Te4O9 (P-3); HSE06+D3; computed band gap: 3.76 eV
Na6LaSb3 (No. 166), temperature: 900, bands: hse06, carriers: electrons, doping: 19; AMSET without the carriers' screening of phonons (r2SCAN's bands fitted to HSE06's, with spin-orbit coupling); mobility of electrons at 900 K by AMSET: 7 cm²/(V s); mobility of electrons at 900 K by AMSET along the second-best axis: 9 cm²/(V s); share of polar phonons in the pure crystal's scattering of electrons at 900 K: 97 %; rate at which polar phonons scatter electrons in the pure crystal at 900 K: 409.7 per ps; mobility with 10¹⁹ electrons per cm³ at 900 K by AMSET: 6 cm²/(V s); conductivity with 10¹⁹ electrons per cm³ at 900 K by AMSET: 10 S/cm
CsNdSb4O12 (P-31m), carriers: electrons; PBEsol, with HSE06's band energies; electron mobility from full matrix elements, along the best axis: 52 cm²/(V s); electron mobility in the basal plane, where the crystal is tetragonal, trigonal or hexagonal: 52 cm²/(V s); electron mobility along c, where the crystal is tetragonal, trigonal or hexagonal: 29 cm²/(V s); weighted electron mobility, the mobility times the density-of-states mass to the power 3/2: 14 cm²/(V s); momentum relaxation time of electrons: 12 fs; size of the Seebeck coefficient with 10¹⁸ electrons per cm³, by that model: 360 μV/K
Cs2LiCu5Se6 (P-4m2); DFT (r2SCAN); width of the clear window above the lowest plasmon: 0.31 eV; width of the hyperbolic range of photon energy: 0.32 eV; chroma C*: 14; lightness L*: 46; redness a*: -14; yellowness b*: 1
La5Pd4S (Immm); DFT (PBEsol); energy of formation: -1.02 eV per atom
BaSr7Ga4Nb4O24 (No. 81), (1 0 0) face; DFT (r2SCAN); surface energy: 1.40 J/m²
NbVTe2Cl6O2F8 (Cm); r2SCAN+rVV10; bulk modulus: 20 GPa
2H-BaCoO3 (No. 194); DFT (r2SCAN); energy of formation: -2.05 eV per atom
CoAl(BO3)2 (No. 14), treated as non-magnetic; DFT (r2SCAN); computed least direct gap: 1.73 eV
HfPd4Al (No. 139), spin-orbit: if heavy; Ziman's formula (on r2SCAN's electron-phonon coupling, with PBEsol's spin-orbit correction); rise of the phonon-limited resistivity with temperature at 300 K in r2SCAN, with any correction for spin-orbit coupling: 0.361 % per K
Hf2NH2 (No. 164); r2SCAN, intrinsic part, bands filled at 300 K; spin Hall conductivity in r2SCAN: -478 ħ/e S/cm; spin Hall conductivity in r2SCAN with the spin along its own flow: 37 ħ/e S/cm
NbVO2Cl4 (No. 1); DFT (r2SCAN); largest atomic moment: 0.39 μB; magnetisation: 0.00 T; lead of parallel spins over the best other order: -4 meV per magnetic atom
Ca3WO6 (No. 146), (0001) face; r2SCAN+U; surface energy: 1.00 J/m²
YSF (No. 187); DFT (r2SCAN); bulk modulus: 110 GPa
ZnBe7O8 (Cmc21); DFT (r2SCAN); computed band gap: 6.27 eV
RaPtH3 (No. 139); r2SCAN+rVV10; volume: 14.4 Å³ per atom
PbTa2O6 (No. 62), temperature: 300; hybrid DFT (HSE06); lattice thermal conductivity along c at 300 K by the Boltzmann equation in HSE06: 1.44 W/(m K)
Lu2Si2O7 (P-31m); r2SCAN0; computed band gap: 7.21 eV [experimental value: Lu2Si2O7 (C2/m): optical gap 7.15 eV (10 K, exciton peak in synchrotron VUV luminescence excitation)]
LaP (No. 221); hybrid DFT (HSE06); computed band gap: 0.00 eV
Bi4Ti3O12 (No. 148); DFT (r2SCAN); bulk modulus: 154 GPa
Mg2GeO4 (No. 122); DFT (r2SCAN); shear modulus: 40 GPa; Young's modulus: 106 GPa [experimental value: Mg2GeO4 (spinel, Fd-3m): shear modulus 110 GPa (single crystal, 298 K)]
RuAl3 (No. 139), (1 1 6) face; DFT (r2SCAN); surface energy: 1.30 J/m²
Rb2CdGeS4 (No. 29); r2SCAN+rVV10; energy of formation: -1.02 eV per atom
LaIr4Ge3P9 (No. 146); hybrid DFT (HSE06); computed least direct gap: 0.46 eV